Calculated properties

According to DFT (PBEsol), the (100) face of MoPtNi (No. 44) (4.0 Å thick layer) has a work function φ of 4.95 eV.
At the DFT (PBE) level, the (100) surface of VNbS4 (Cmmm) (4.1 Å film) shows a work function φ of 5.35 eV.
According to DFT (PBEsol), the (110) face of tantalum tetratelluride (No. 124) (13.8 Å thick layer) has a work function φ of 4.03 eV.
According to DFT-LDA, the (110) face of niobium phosphide (No. 109) (5.8 Å thick layer) has a work function φ of 4.09 eV.
According to DFT-LDA, the (010) face of orthorhombic platinum silicide (No. 62) (9.1 Å thick layer) has a work function φ of 5.22 eV. Experimentally, PtSi (Pnma) has a work function of 4.97 eV.
According to DFT (PBE), Sb substituting for S in a sheet of HfS2 (7.14% Sb) has a work function φ of 5.63 eV.
According to DFT (PBE), the point defect Pb_Sb (6-fold site) in a sheet of ordered BiSbS1.5Te1.5 (1 of 4 replaced) (remark: doubtful) has a work function φ of 6.04 eV.
According to DFT (PBEsol), the (010) face of Ag2CuSn (No. 11) (9.1 Å thick layer) has a work function φ of 4.60 eV.
At the DFT (PBEsol) level, the (001) surface of MnAs (Pnma) (8.9 Å film) shows a work function φ of 4.72 eV.
At the DFT-LDA level, a sheet of SrHfTe6 (Amm2) (1 layer) (remark: doubtful) shows a work function φ of 5.29 eV.
At the DFT (PBEsol) level, the (010) face of TiNiGe2 (No. 31) (11.5 Å thick layer) shows a work function φ of 4.05 eV.
At the DFT (PBEsol) level, the (10-10) face of PdAu (No. 166) (5.7 Å thick layer) shows a work function φ of 5.28 eV.
At the DFT (PBEsol) level, the (001) face of CrB-type calcium monosilicide (9.7 Å thick layer) shows a work function φ of 3.44 eV.
At the DFT-LDA level, the (001) face of NbPS (No. 71) (6.0 Å thick layer) shows a work function φ of 5.33 eV.
According to DFT (PBE), the (100) surface of ZrGa3 (I4/mmm) (3.9 Å film) has a work function φ of 3.96 eV.
According to HSE06 hybrid DFT, a two-dimensional crystal of 3R graphite (carbon) (3-layer) (remark: doubtful) has a work function φ of 4.34 eV. In the lab, C (P63/mmc) shows a work function of 4.8 eV (film, 7 layers, Kelvin probe force microscopy in ultra-high vacuum).